* potassium tetrafluoroferrate(III) [#63]: r²SCAN+U theoretical density 3.10 g/cc, formation energy ΔEcp relative to the most competing phases -13 meV atom⁻¹
* BaGdMo2O6 [#2]: r²SCAN+U total magnetic moment per atom 0.60 μB per atom
* β-Li3PO4 [Pmn21]: r2SCAN theoretical density 2.50 g/cc, formation energy ΔEcp relative to the most competing phases -152 meV atom⁻¹, cohesive energy 5.01 eV/atom; vs expt.: density 2.46 g/cm³ (lithiophosphate, measured specific gravity)
* Cs2ZnSi2As4 [#132]: r²SCAN+rVV10 K0 37 GPa
* EuCoO2 [P4/mmm]: r2SCAN volume 12.3 Å³/atom
* OsAsTe [P21/c]: r2SCAN modulus of rigidity (G) 99 GPa, Young's modulus 242 GPa
* CoFe4VO8 [#12]: r2SCAN formation energy per atom -1.77 eV/atom
* LuMn5Te8 [#156]: HSE06 calculated min. direct gap 0.96 eV
* ScSbSe3 [#62]: r²SCAN+rVV10 K0 34 GPa
* NbWO5Cl [#4]: r²SCAN+rVV10 formation energy per atom -2.42 eV/atom
* Pb2Bi2Te4S [#164]: r²SCAN+rVV10 theoretical density 7.73 g/cc, formation energy ΔEcp relative to the most competing phases 10 meV atom⁻¹, cohesive energy 3.11 eV/atom
* SrGa2Te4 [#66]: r2SCAN total magnetic moment per atom 0.00 μB per atom
* FeClF2 [I41/amd]: r²SCAN+U formation energy ΔEcp relative to the most competing phases 27 meV atom⁻¹
* R-Nb2O5 [C2/m]: r2SCAN theoretical density 4.50 g/cc, formation energy ΔEcp relative to the most competing phases 8 meV atom⁻¹, cohesive energy 6.75 eV/atom; vs expt.: Nb2O5 (phase not stated): density 4.47 g/cm³, cohesive energy 6.79 eV per atom
* BaFe2Te4 [#87]: r²SCAN+rVV10 theoretical density 5.84 g/cc, formation energy ΔEcp relative to the most competing phases 36 meV atom⁻¹, cohesive energy 3.80 eV/atom
* CuS2 [P-421m]: r²SCAN+rVV10 formation energy per atom -0.15 eV/atom
* Rb3FeO3 [P63/m]: r2SCAN theoretical density 3.66 g/cc, cohesive energy 3.63 eV/atom
* α-NaAlO2 [R-3m]: r²SCANh calculated min. direct gap 6.87 eV, theoretical density 3.66 g/cc, formation energy ΔEcp relative to the most competing phases 26 meV atom⁻¹; vs expt.: density 3.61 g/cm³ (α-NaFeO2 type, high-pressure form, synthesised at 110 kbar and 900 C)
* Y2Fe2Ga2C [#12]: r2SCAN total magnetic moment per atom 0.00 μB per atom
* ScNiIrGa4 [#123]: r2SCAN theoretical density 9.03 g/cc, cohesive energy 4.51 eV/atom, DOS at EF 0.258 per eV per atom
* cadmium chromium sulfide thiospinel: PBE maximum atomic magnetic moment μ_max 2.72 μ_B, μ0M 0.51 T, energy by which FM order is favored over the best competing order 10 meV per magnetic atom; vs expt.: ordered moment 3 μB (normal cubic spinel, single crystal, for Cr, 2 K, SQUID magnetometry), net moment 0.857 μB/atom (at 2 K, by SQUID magnetometry, on a single crystal)
* RbTiTe2 [#160]: r2SCAN (remark: the magnetic order is undecided) total magnetic moment per atom 0.00 μB per atom
* claudetite II (arsenic trioxide): r²SCAN+D4 formation energy per atom -1.28 eV/atom; vs expt.: formation enthalpy -156.2 kcal/mol (claudetite, single crystal, 298 K)
* MnFe2As3 [#193], double counting: fixed, kelvin: 600: PBEsol+DMFT at 600 K with a fixed double counting, paramagnetic band gap of the paramagnetic state from DMFT 0.0 eV, largest persistent on-site moment along one axis in the paramagnetic DMFT solution 2.8 μ_B, largest DMFT instantaneous local moment m_inst along the spin quantisation axis 3.14 μ_B